cubic GeTiO3 by PBE → isotropic Poisson ratio (VRH) 0.301, v_L (polycrystal) 7.797 km s⁻¹, polycrystalline shear wave velocity 4.163 km s⁻¹, θ_D from the mean sound velocity 609.8 K
HfNbN2 (P3m1) by MACE-MPA-0 (machine-learned potential) (remark: doubtful: it relaxed to a cell whose proportions differ from the given one's by over 8%) → formation energy -1.1 eV per atom
vacancy-ordered double perovskite Rb2SnBr6 (Fm-3m) by r2SCAN0 → calculated E_gap 3.3 eV
GaAl3As3Sb (Ima2) by vdW-DF-cx (remark: doubtful: it includes the strain energy of another functional's geometry) → formation energy -0.3 eV per atom
CrTi3HfN5 (I4mm) by HSE06 → magnetization M 0.2 Bohr magnetons per atom
Li2GeWO6 (R-3) by LDA → calculated lowest direct band-gap energy E_dir 3.075 eV
Al4Sb3As (Amm2) by PET-OMAD-S (machine-learned potential) → cell volume per atom 28 Å3/atom
Pt3Zn3Sn2 (R3m) by PET-OMAD-S (machine-learned potential) (remark: without LO-TO splitting) → highest Γ-point phonon frequency 218 1/cm
chalcopyrite MgSnAs2 by revPBE → cell volume per atom 30 Å3/atom
1T-PtSSe, +0.8% biaxial strain parallel to (0001) by PBE+D3(BJ) → cell volume per atom 18 Å3/atom
Pb2SnGe (P-4m2) by PBEsol → K_0 38 GPa
FeBN2 (P-6m2) by r2SCAN+rVV10 → DOS at the Fermi level 0.387 states/eV per atom, Fermi-surface average of v_F 3.474 10⁵ m/s
MgEuAg (Pnma) by PBE+U → formation energy -0.3 eV per atom
Fe3Ni5 (Pm) by PBEsol → cell volume per atom 11 Å3/atom
GaBP2 (P-4m2) by MACE-MPA-0 (machine-learned potential) (remark: without LO-TO splitting) → highest Γ-point phonon frequency 492 1/cm
Zn3SSeTe (Cm), under uniaxial strain of -2.4% in the [010] direction by Stillinger-Weber (force field) → cell volume per atom 24 Å3/atom
Pb2HfNbO6 (I4mm) by MACE-MPA-0 (machine-learned potential) → formation energy -2.4 eV per atom
α-quartz SiO2 (P3_221) by r²SCAN → G_Hill 43.79 GPa, E_Hill 94.91 GPa, C11 85.78 GPa, C12 8.85 GPa, C13 12.11 GPa [expt.: shear modulus 29.47 GPa (quartz, single crystal, effective shear modulus of the quartz crystal microbalance plate, not an isotropic average), Young's modulus 76 GPa (quartz, single crystal, whisker, tensile along whisker axis), C11 86.8 GPa (α quartz, single crystal), C12 6.99 GPa (quartz, single crystal, constant electric field), C13 11.9 GPa (α quartz, single crystal)]
Li5AgO2S (P4/mmm), under uniaxial strain of -0.75% in the [100] direction by optB88-vdW → cell volume per atom 14 Å3/atom
VWSi4 (C2/m) by PBE → density of states within about 0.2 eV of the Fermi energy 0.333 states/eV per atom
C15 ZrV2 (Fd-3m) by RPBE → calculated E_gap 0.0 eV [expt.: band gap 0 eV (a metal, no gap)]
Mn6PbGe (P4/mmm) by MS2 (remark: not the ground state) → magnetization M 1.8 Bohr magnetons per atom
TiBr4 (C2/c), (001) biaxial strain, ε_∥ = +2.4%, ε_⊥ = 0 by r2SCAN+D3(BJ) (remark: doubtful) → harmonic average of the effective mass of holes over crystal directions 1.126 m₀
LaNiO3 (Pm-3m) by PBEsol → calculated E_gap 0.0 eV [expt.: LaNiO3 (phase not stated): band gap 0 eV (metallic, no gap)]
W2Mo (Fmmm) by PBEsol → density of states within about 0.2 eV of the Fermi energy 0.494 states/eV per atom, Fermi-surface average of v_F 7.799 10⁵ m/s
TaTe2 (Pa-3) by LDA → density of states within about 0.4 eV of the Fermi energy 1.207 states/eV per atom
SiGeO4 (P2_1), +1.5% biaxial strain parallel to (001) by PW91 → conduction-band effective mass 0.66 m₀
NaCl-type BaSe by vdW-DF2 → conduction-band effective mass 0.39 m₀
Sn3Si5 (R3m), on the lattice of Ge3Si5 by PBE → calculated E_gap 0.0 eV
zinc-blende GaN by PBE (remark: without LO-TO splitting) → highest Γ-point phonon frequency 513 1/cm [expt.: highest zone-centre phonon 552 cm⁻¹]
CrCl3, two-dimensional (2D) nanosheet by HSEsol → magnetization M 0.8 Bohr magnetons per atom
SrPbTiSnO6 (R3m), under uniaxial strain of +1.5% in the [0001] direction by rVV10 → calculated lowest direct band-gap energy E_dir 2.841 eV